Simulation summary

PBEsol+D3(BJ) run on body-centered cubic strontium(111) surface, 5.4-Å-thick slab finished: work function = 2.31 eV; vs observed: Sr (Fm-3m): work function = 2.59 eV (experimental value quoted from Michaelson's 1977 compilation)
HSE06 hybrid DFT run on HfSi₂ (hafnium disilicide), (0001)-cut slab, ~11 Å thick finished: work function = 3.47 eV
MS-PBEl run on Ti₃Mo₂Pt(010) surface (space group Cmmm), 19.9-Å-thick slab finished: work function = 4.22 eV
vdW-DF-C09 run on TaNbWMo (space group P4mm), (110) surface, 9.0 Å film finished: work function = 4.39 eV
r2SCAN+rVV10 run on YGe(100) surface (space group Pnma), 7.9-Å-thick slab finished: work function = 2.58 eV
mBEEF run on HfTi2Al2 (space group P4/mbm), (100) surface, 3.7 Å film finished: work function = 4.16 eV
r2SCAN meta-GGA run on Sc₅Si₂Te₂, (001)-cut slab, ≈11-Å-thick layer, indices in the ordered crystal's lattice basis finished: work function = 2.82 eV
r2SCAN+rVV10 run on Ca₄Au₂Ge(101̄1) surface (space group R3̄m), 4.3-Å-thick slab finished: work function = 2.57 eV
HSE12s run on MgRhSi₂(010) surface (space group Cmcm), 4.5-Å-thick slab finished: work function = 4.40 eV
r2SCAN+rVV10 run on Nb₄AlB(101) surface (space group P4/mcc), 3.9-Å-thick slab finished: work function = 3.94 eV
r2SCAN+rVV10 run on ordered Hf₀.₅Zr₁.₅Pd(110) surface (space group P4mm), 9.3-Å-thick slab finished: work function = 3.85 eV
HSE06 hybrid DFT run on InSnSb (space group R3m), (11-20) surface, 4.2 Å film finished: work function = 4.55 eV
HSE06 hybrid DFT run on TiV₂C₂(010) surface (space group Immm), 8.0-Å-thick slab finished: work function = 4.02 eV
HSE06 hybrid DFT run on Pt₅Ag(110) surface (space group P4/mmm), 5.9-Å-thick slab finished: work function = 5.43 eV
r2SCAN+D3(BJ)-ATM run on MgSc₃Ru₂(110) surface (space group P4/mmm), 4.5-Å-thick slab finished: work function = 3.82 eV
DFT (PBEsol) run on PdZn₈(110) surface (space group I4/mmm), 11.5-Å-thick slab finished: work function = 4.43 eV
DFT (PBEsol) run on Ti3MoRh (space group Cmcm), (001) surface, 4.4 Å film finished: work function = 4.37 eV
DFT (PBEsol) run on Co2PtNi2Al5 (space group P4/mmm), (110) surface, 4.0 Å film finished: work function = 4.80 eV
HSE06 hybrid DFT run on ScPd2Ga (space group Fm-3m), (110) surface, 15.6 Å film finished: work function = 4.00 eV
DFT-LDA run on Ca₃Mg₂Zn₂, (100)-cut slab, approximately 11 Å thick, indexed in the ordered unit cell, with In on the outermost Mg sites finished: work function = 3.65 eV
r2SCAN meta-GGA run on NiCu₄(110) surface (space group I4/m), 11.9-Å-thick slab finished: work function = 4.41 eV
r2SCAN meta-GGA run on ScNbGe (space group I4/mmm), (001) surface, 22.2 Å film finished: work function = 2.88 eV
HSE06 hybrid DFT run on CaCu₂Zn₂(100) surface (space group I4/mmm), 6.2-Å-thick slab finished: work function = 3.57 eV
MVS run on Mg2Sc2Zr, (001) film, about 11 Å thick (on the ordered crystal's own axes), with Li for the outermost Mg finished: work function = 2.80 eV
HSE06 hybrid DFT run on Y2C (space group P-3m1), (11-20) surface, 5.3 Å film finished: work function = 2.95 eV; vs observed: Y2C (R-3m): work function = 2.9 eV (polycrystal, photoelectron spectroscopy)
DFT-LDA run on IrPt, (001)-cut slab, ca. 8 Å thick, outermost iridium exchanged for nickel finished: work function = 5.17 eV
HSE06 hybrid DFT run on Pd₈ZnIn₂, (110)-cut slab, ≈12-Å-thick layer, indices in the ordered crystal's lattice basis finished: work function = 4.41 eV
HSE06 hybrid DFT run on In₃BiTe₄(100) surface (space group I4/mmm), 12.5-Å-thick slab finished: work function = 4.36 eV
TM run on Ta4VMo, (110) film, about 9 Å thick, with Nb for the outermost V finished: work function = 4.82 eV
r2SCAN meta-GGA run on RuPdGeSi(100) surface (space group Pmn2₁), 9.4-Å-thick slab finished: work function = 4.66 eV
HISS run on CaPd4In2, (100) film, about 8 Å thick (on the ordered crystal's own axes), with Ga for the outermost In finished: work function = 4.35 eV
HSE06 hybrid DFT run on Pt₄Pd₅Zn₄, (110)-cut slab, approximately 14 Å thick, indexed in the ordered unit cell, with Ir on the outermost Pt sites (remark: doubtful) finished: work function = 4.89 eV